PBEsol gives orthorhombic YFeO3 a lattice parameter a of 5.542 Å, a cell length b of 7.365 Å, a unit-cell parameter c of 5.131 Å, a density ρ of 6.112 g/cm^3, an average distance from each atom to its closest neighbor of 1.995 Å and a minimum interatomic distance of 1.916 Å. Experimentally, YFeO3 (Pnma) has a = 5.594, b = 7.612, c = 5.281 Å (orthorhombic perovskite, powder, 300 K, Pnma setting, XRD Rietveld refinement, on the paper's own axes) and a density of 5.667 g/cm³ (perovskite, from unit-cell volume). r²SCAN gives the neutral V_{O} defect in inverse perovskite La3InO (40-atom cell) an average nearest-neighbor outward relaxation at the defect site of 0.022 Å and a maximum displacement of a host atom from its unrelaxed position of 0.022 Å. PBEsol gives the neutral V_{Fe} defect in ZrFeNiSi2 (I-4m2, No. 119) (25-atom cell) a density of states within about 0.4 eV of the Fermi energy of 0.601 states/eV per atom. HSEsol gives a (0001) slab of Ti3AsSe3 (P63/m, No. 176) (8.8 Å film) a calculated energy gap of 0.00 eV. r2SCAN+rVV10 gives a neutral Pt vacancy (site 3 of 5) in TaFePt14 (P4/mmm) (32-atom cell, from the pure elements) (remark: doubtful: it includes the strain energy of another functional's geometry) a formation energy of 2.12 eV. optPBE-vdW gives the (100) surface of Ba4SbI5 (C2/m) (10.1 Å film) an electron affinity χ of 2.76 eV. HSE06 gives Hf2WAlGa2 (C2/m, No. 12) a polycrystalline longitudinal elastic wave velocity vl of 5.027 km s⁻¹, a vt (polycrystal) of 2.935 km s⁻¹ and a θD from the mean sound velocity of 375.2 K. BEEF-vdW predicts that the neutral V_{O} defect (4-fold site) in Sc2SiO5 (I41/amd, No. 141) (32-atom cell, from the pure elements) (remark: doubtful: it includes the strain energy of another functional's geometry) has a formation energy of 6.75 eV. r2SCAN+D4+SOC gives a (101) slab of CuGa2Te4 (I-42m, No. 121) (10.3 Å film) (remark: doubtful: it includes the strain energy of another functional's geometry) a surface energy of 0.53 J/m2. HSE06 gives the (010) surface of Sr2GeNAs (P21/m) (7.9 Å film) an electron affinity χ of 2.38 eV. r²SCAN gives the neutral Mo_{Ti} defect in TiMo7 (R-3m, No. 166) (32-atom cell, Ti-rich) a formation energy of 0.62 eV. HSE06 predicts that a (010) slab of Cs2PdBi2 (Cmcm, No. 63) (22.7 Å film) has a calculated energy gap of 0.95 eV. WC gives Co3Tl2O8 (C2/m) a density of states within about 0.4 eV of the Fermi energy of 0.664 states/eV per atom, a spin polarisation in the vicinity of the Fermi level of -22.87 % and a largest on-site spin moment of 0.303 μ_B. HSE06 gives the Fe_{Cu} defect in stannite Cu2ZnGeSe4 (I-42m, No. 121) (1 in 8) (remark: doubtful: it includes the strain energy of another functional's geometry) a substitutional energy of 0.35 eV. MACE-MPA-0+D3(BJ) (machine-learned potential) predicts that chalcopyrite BeSiP2 has a volume of 16.1 Å3/atom. LDA predicts that Ga substituting for Pt in beta-PtO2 (Pnnm) (1 in 8) (remark: doubtful) has a M_tot per cell of 0.003 μ_B and a largest on-site spin moment of 0.000 μ_B. PET-OMat-S (machine-learned potential) gives a (010) slab of La3PSe2 (C2/m, No. 12) (19.1 Å film) a surface energy of 1.10 J/m2. PBEsol predicts that Al5As2P2Sb (Imm2, No. 44) has a hole eff. mass (directional harmonic avg.) of 0.344 m₀, a shear modulus (VRH average) of 39.05 GPa, a polycrystalline Young's modulus (Hill) of 99.39 GPa, a highest zone-center phonon frequency of the computed cell of 421.7 cm-1, an alloy formation enthalpy from the Imm2 parent compounds Al5As4Sb and Al5P4Sb of 2.797 meV atom⁻¹ and a Poisson's ratio (Voigt–Reuss–Hill average) of 0.273. HSE03 predicts that the (001) surface of orthorhombic CaZrO3 (Pnma) (5.6 Å film) has a calculated energy gap of 4.49 eV. LDA gives a (110) slab of Ir2ZnAl (Fm-3m, No. 225) (12.7 Å film) (remark: doubtful) a density of states within about 0.2 eV of the Fermi energy of 0.569 states/eV per atom. BEEF-vdW gives the Pb_{Mg} defect (next to 8 Pt and 4 Zn) in Mg3Pt4Zn (C2/m, No. 12) (1 in 12) (remark: doubtful: it includes the strain energy of another functional's geometry) a substitutional energy of 2.36 eV. r2SCAN+D3(BJ) gives a sheet of Ta2W2S7Se (Cm) (1 layer) a cleavage energy Ecl of 0.46 J/m2. r²SCAN gives the S_{Cl} defect in elpasolite Cs2NaBiCl6 (1 in 18) (remark: doubtful) a largest on-site spin moment of 0.739 μ_B. HSE06 predicts that a neutral Y vacancy in MgY2HfO6 (P21/c) (40-atom cell) has a calculated largest energy gap near the Fermi level of 4.534 eV, a calculated energy separation between the highest filled and lowest empty states of 1.297 eV, a M_tot per cell of 3 μ_B and a largest on-site spin moment of 0.787 μ_B.